First-principles data

At the DFT-PBEsol level, ordered NiGe0.5Si0.5 (No. 31) shows a mean atomic volume of 12 Å^3/atom.

According to HISS+SOC, GaZn2AuBa (No. 44) (2 GPa) has a mean atomic volume of 22 Å^3/atom.

According to DFT-PBEsol, Bi2MgBa2 (No. 36) has a mean atomic volume of 39 Å^3/atom.

At the AM05 level, Al2Hg2MgBa (No. 164) shows a mean atomic volume of 24 Å^3/atom.

At the vdW-DF3-opt2 level, AlInScHf (No. 139) shows a mean atomic volume of 20 Å^3/atom.

According to SevenNet-0 (machine-learned potential), Ga6PN3Sb2 (No. 8) has a mean atomic volume of 20 Å^3/atom.

At the DFT-HSE06 level, AlNiPdTi (No. 216) shows a mean atomic volume of 14 Å^3/atom.

At the vdW-DF2 level, In5GaAs2Bi4 (C2) shows a mean atomic volume of 39 Å^3/atom.

When NbYO4 (C2/c) is measured, the volume is 12.22 Å³/atom (diffraction). According to DFT-PBEsol, T-NbYO4 has a mean atomic volume of 12 Å^3/atom.

At the optB86b-vdW level, MoSn2S3Te3 (No. 156) shows a mean atomic volume of 25 Å^3/atom.

According to PET-OMat-S (machine-learned potential), Ir7Ti (No. 225) (-1% (001) biaxial strain) has a mean atomic volume of 14 Å^3/atom.

At the DFT-r2SCAN level, Pd3Fe (No. 139) shows a mean atomic volume of 14 Å^3/atom.